Simulation summary

Crystal, Space group, Case, Method, Remark, Result, experiment
BiSbSeTe2, R3m, -, DFT (LDA), -, energy of formation -0.2 eV per atom, -
NiAg3, Pm-3m, -, PET-OMat-S (machine-learned potential), -, energy of formation 0.2 eV per atom, -
wurtzite CuCl, P63mc, -, GW (G₀W₀@PBE), -, theoretical band gap 1.4 eV, CuCl (γ): band gap 3.4 eV (direct)
Li2Sn2C3, R3m, under 2 GPa pressure, DFT-r2SCAN, -, theoretical band gap 0.0 eV, -
CoNi2Cu2, R3m, -1% (0001) biaxial strain, DFT-PBEsol, -, net moment 0.4 μB per atom, -
MnAl2O4 spinel, Fd-3m, -2.4% (001) biaxial strain, DFT-r2SCAN, -, "largest spin moment on one atom 4.431 μB; energy relative to the unstrained cell 9.658 meV/atom; mean in-plane stress, positive in tension -6.495 GPa", "unstrained MnAl2O4 (spinel, Fd-3m): ordered moment 3.3 μB (for Mn, neutron diffraction)"
MgZn2O3, Cmc21, -, DFT-PBE, -, mean electron mass 0.23 electron masses, -
ordered Mg0.25Cd0.25Zn0.5O, P3m1, "+2% biaxial strain in (11-20), no Poisson relaxation", DFT-PBEsol, -, "hole mass (harmonic mean over directions) 0.545 m_e; energy relative to the unstrained cell 8.383 meV/atom; mean in-plane stress, positive in tension 5.233 GPa", -
Mg5Zn2O7, C2/m, -, SevenNet-l3i5 (machine-learned potential), -, volume 10 Å³ per atom, -
ordered Ta0.5Nb0.5Co2, P-6m2, -, MACE-MPA-0 (machine-learned potential), -, volume 13 Å³ per atom, -
MoSi3C4, P3m1, -, DFT-PBEsol, without LO-TO splitting, top optical phonon 820 cm⁻¹, -
Ta3MoS6, R3, -, DFT-PBEsol, -, density 8.047 g/cm³; mean distance to the nearest neighbour 2.423 Å; lattice constant a 5.691 Å; lattice constant c 18.35 Å; mean distance from the S site to its 4 nearest neighbours 2.447 Å, -
W6C5, C2/m, -, DFT-r2SCAN, -, density 15.99 g/cm³; mean distance to the nearest neighbour 2.149 Å; lattice constant a 5.292 Å; lattice constant b 9.180 Å; lattice constant c 5.271 Å; β of the conventional cell 109.4 °, -
Hf2ZrCN2, Imm2, +1% (001) biaxial strain, DFT (LDA), -, "density of states within about 0.2 eV of the Fermi level 0.264 states/eV per atom; energy relative to the unstrained cell 4.164 meV/atom; mean in-plane stress, positive in tension 5.763 GPa", -
ordered Zr0.5Hf0.5GeSi, C2, under uniaxial strain of -0.75% in the [001] direction, DFT-PBEsol, -, lattice constant a 5.107 Å; lattice constant b 8.716 Å; lattice constant c 5.135 Å; density 7.847 g/cm³; mean distance to the nearest neighbour 2.662 Å; shortest distance from Si to its first shell of neighbours 2.645 Å, -
IrPt, R-3m, +1.5% (10-10) biaxial strain, MACE-MPA-0 (machine-learned potential), -, volume 15 Å³ per atom, -
Hf5C2N3, I4/mmm, -, PET-OMat-S (machine-learned potential), -, elastic constant C44 137.2 GPa, -
EuCdO2, P6322, -, PBE+U, -, lattice constant a 6.421 Å; lattice constant c 12.56 Å, -
Sb2STe2, -, "sheet, +0.75% biaxial strain in its plane", SevenNet-l3i5 (machine-learned potential), -, "energy relative to the unstrained cell 0.638 meV/atom; mean in-plane stress, positive in tension 0.452 N/m", -
ordered Hf0.5Ti0.5N, P4/mmm, under uniaxial strain of -1.6% in the [110] direction, DFT-PBEsol, -, lattice constant a 3.073 Å; lattice constant c 4.376 Å; density 10.22 g/cm³; mean distance to the nearest neighbour 2.153 Å; shortest distance from N to its first shell of neighbours 2.153 Å; longest distance from N to its first shell of neighbours 2.193 Å, -
SnSi5, I-4m2, keeping the GeSi5 lattice, GFN1-xTB (tight binding), -, shear modulus (Hill average) 33.26 GPa; Young's modulus (Hill average) 90.18 GPa; elastic constant C11 159.4 GPa; elastic constant C12 64.86 GPa; elastic constant C13 87.69 GPa; elastic constant C33 139.0 GPa, -
TiO2, P3221, -1.6% uniaxial strain along [1-100], DFT-r2SCAN, -, lattice constant a 5.658 Å; lattice constant c 6.333 Å; density 2.244 g/cm³; mean distance to the nearest neighbour 1.810 Å; shortest distance from Ti to its first shell of neighbours 1.809 Å; longest distance from Ti to its first shell of neighbours 1.813 Å, "unstrained TiO2 (rutile, P42/mnm): density 4.26 g/cm³ (298 K)"
B2 HfCo, Pm-3m, under 4 GPa pressure, DFT-PBEsol, not the ground state, volume 15 Å³ per atom, HfCo (Pm-3m) at ambient pressure: volume 15.84 Å³/atom (diffraction)
InGa4AlN6, Cm, -, PET-OMat-S (machine-learned potential), -, shear modulus (Hill average) 96.08 GPa; Young's modulus (Hill average) 240.2 GPa, -